Calculated properties

Crystal, Symmetry, lab value, Method, Mean atomic volume [Å3/atom]
barium aluminum oxide, No. 40, BaAl2O4 (P6322): volume 14.82 Å³/atom (diffraction), MACE-MPA-0 (machine-learned potential), 15
LaSc2Ga3, No. 123, -, HISS, 21
TaAu2, No. 191, -, PBEsol+SOC, 17
ZrVSn, No. 129, -, GGA-PBEsol, 19
MoNbS2Se2, No. 38, -, rVV10, 21
Au2AgSn2, P-3m1, -, AM05, 22
TiNb5Sb2, No. 115, -, HSE, 18
NiPtAu8, No. 83, -, EAM (force field), 16